{"compound": "orthorhombic Cs2O4S", "method": "revPBE+D3", "lattice constant a [Å]": 8.425, "lattice constant b [Å]": 6.352, "lattice constant c [Å]": 11.162, "experimental value": "a = 6.26 Å (oP28, on the paper's own axes)"}
{"compound": "Br2Hg3Se2", "space_group": "C2/m", "method": "AM05", "lattice constant a [Å]": 18.682, "lattice constant b [Å]": 9.515, "lattice constant c [Å]": 9.651, "cell angle β [degrees]": 90.59, "experimental value": "a = 17.529, b = 9.408, c = 9.775 Å (on the paper's own axes)"}
{"compound": "Ag2MoO4", "space_group": "Fd-3m", "method": "SCAN", "lattice constant a [Å]": 9.274, "experimental value": "a = 9.28 Å (H1_1 (spinel type), diffraction)"}
{"compound": "Co2Na7O6", "space_group": "C2/c", "method": "optB86b-vdW", "lattice constant a [Å]": 14.717, "lattice constant b [Å]": 5.723, "lattice constant c [Å]": 10.513, "cell angle β [degrees]": 105.55}
{"compound": "graphite (C)", "space_group": "P63/mmc", "method": "BLYP", "remark": "it relaxed far from the starting structure", "lattice constant a [Å]": 2.474, "lattice constant c [Å]": 14.723, "experimental value": "a = 2.46, c = 6.7 Å (graphite 2H)"}
{"compound": "YSi2", "space_group": "P6/mmm", "method": "revPBE", "lattice constant a [Å]": 4.123, "lattice constant c [Å]": 3.983, "experimental value": "a = 3.85, c = 4.14 Å (diffraction)"}
{"compound": "MnIrSn", "space_group": "F-43m", "method": "HSE06+D3", "lattice constant a [Å]": 6.096, "experimental value": "a = 6.182 Å (diffraction)"}
{"compound": "B2 MgY", "space_group": "Pm-3m", "method": "hybrid DFT (HSE06)", "lattice constant a [Å]": 3.815, "experimental value": "a = 3.797 Å (diffraction)"}
{"compound": "GdSi", "space_group": "Pnma", "method": "DFT-PBE", "lattice constant a [Å]": 8.017, "lattice constant b [Å]": 3.867, "lattice constant c [Å]": 5.764, "experimental value": "a = 7.973, b = 3.858, c = 5.753 Å (diffraction, on the paper's own axes)"}
{"compound": "CsGdHgSe3", "space_group": "Cmcm", "method": "DFT (LDA)", "lattice constant a [Å]": 4.191, "lattice constant b [Å]": 15.456, "lattice constant c [Å]": 10.833, "experimental value": "a = 4.276, b = 15.877, c = 11.114 Å (153 K, diffraction, on the paper's own axes)"}
{"compound": "Na2ZnSn2S6", "space_group": "Fdd2", "method": "revPBE+D3", "lattice constant a [Å]": 12.914, "lattice constant b [Å]": 23.168, "lattice constant c [Å]": 7.153, "experimental value": "a = 12.951, b = 23.58, c = 7.285 Å (293 K, diffraction, on the paper's own axes)"}
{"compound": "AlGdO3 perovskite", "method": "BLYP", "lattice constant a [Å]": 5.432, "lattice constant b [Å]": 7.571, "lattice constant c [Å]": 5.325, "experimental value": "a = 5.305, b = 7.449, c = 5.254 Å (295 K, diffraction, on the paper's own axes)"}
{"compound": "T′-Nd2CuO4", "space_group": "I4/mmm", "method": "DFT (r2SCAN)", "lattice constant a [Å]": 3.949, "lattice constant c [Å]": 12.269, "experimental value": "a = 3.941, c = 12.163 Å (Nd2CuO4 type (T'))"}
{"compound": "NdVO4", "space_group": "I41/amd", "method": "revPBE", "lattice constant a [Å]": 7.490, "lattice constant c [Å]": 6.493, "experimental value": "a = 7.31, c = 6.42 Å (ZrSiO4 type)"}
{"compound": "Ge3NaP3", "space_group": "Pmc2_1", "method": "PBE0", "lattice constant a [Å]": 3.621, "lattice constant b [Å]": 8.448, "lattice constant c [Å]": 10.456, "experimental value": "a = 3.628, b = 8.407, c = 10.332 Å (93 K, diffraction, on the paper's own axes)"}
{"compound": "RbTi2(PO4)3", "space_group": "R-3c", "method": "DFT (r2SCAN)", "lattice constant a [Å]": 8.335, "lattice constant c [Å]": 23.659, "experimental value": "a = 8.29, c = 23.53 Å (295 K, diffraction)"}